Computed values

With HSE06, we obtain for YTe$_2$ in C2/m, No. 12 a theoretical band gap of 1.52 eV.

With RPBE, we obtain for Dy3Sb2Se in Immm (remark: +0.48 eV on another face) an adsorption energy of H by RPBE of 0.16 eV.

With r2SCAN, we obtain for NdSbO$_4$(100) surface in P2$_1$/c, No. 14 (remark: 4f levels left out) an ionization energy of 5.72 eV.

With r2SCAN, we obtain for ordered CuIn$_{0.5}$Ga$_{0.5}$S$_2$ in I$\bar{4}$, No. 82 a bulk modulus of 79 GPa.

With r2SCAN, we obtain for Sc$_3$Pt$_2$In$_3$ in Cmcm, No. 63 (remark: with most of the surface rearranged) a mean surface energy of the equilibrium shape of 1.13 J/m², a share of the equilibrium shape on its main form of face of 21 %, a flatness of the equilibrium shape of 1.074, an elongation of the equilibrium shape of 1.01, a sphericity of the equilibrium shape of 0.96 and a formation energy of a 5 nm particle of -0.616 eV per atom.

With HSE06, we obtain for TlGe$_3$SbTe$_5$ in R3m, No. 160 a volume of 29.9 Å³ per atom.

With r2SCAN, we obtain for Hf2RuOs in Fm-3m a volume of 17.0 Å³ per atom.

Calculations on Sc$_5$HfN$_4$ in C2/m, No. 12 with r²SCAN+rVV10 yield a density of 5.49 g/cm³, an energy above competing phases of 54 meV/atom, a cohesive energy of 6.46 eV/atom and a states at Fermi level of 0.33 per eV per atom.

Calculations on CaMg$_7$Zn$_8$Si$_{16}$As$_{32}$ in I$\bar{4}$, No. 82 with r²SCANh yield a theoretical band gap with spin-orbit coupling of 1.87 eV, a density of 4.12 g/cm³ and an energy above competing phases of 36 meV/atom.

Calculations on PbMg$_2$F$_6$ in P$\bar{3}$1m, No. 162 with r²SCAN+rVV10 yield a density of 4.97 g/cm³, an energy above competing phases of 38 meV/atom and a cohesive energy of 4.75 eV/atom.

Calculations on Li$_2$In$_2$SiS$_6$(010) surface in Cc, No. 9 with r2SCAN yield a surface energy of 0.41 J/m².

Calculations on SbSiTe3 in #148 with DD-r²SCANH with spin-orbit coupling yield a theoretical band gap of 0.89 eV. Experiment gives it a band gap of 0.6 eV (powder, optical absorption edge).

Calculations on ThRh$_4$B$_4$ in P4$_2$/nmc, No. 137 with r2SCAN yield a shear modulus of 99 GPa and a Young's modulus of 262 GPa.

Calculations on MnCo3 in Pmmn with r2SCAN yield a density of 8.27 g/cm³, an energy above competing phases of 181 meV/atom, a cohesive energy of 4.28 eV/atom and a states at Fermi level of 0.86 per eV per atom.

With r²SCANh, we obtain for AgAsSe$_2$ in R$\bar{3}$m, No. 166 a volume of 21.4 Å³ per atom. As measured, it has a volume of 22.54 Å³/atom (diffraction).

With r2SCAN, we obtain for Ti5Nb2O14 in Cmmm a volume of 10.9 Å³ per atom.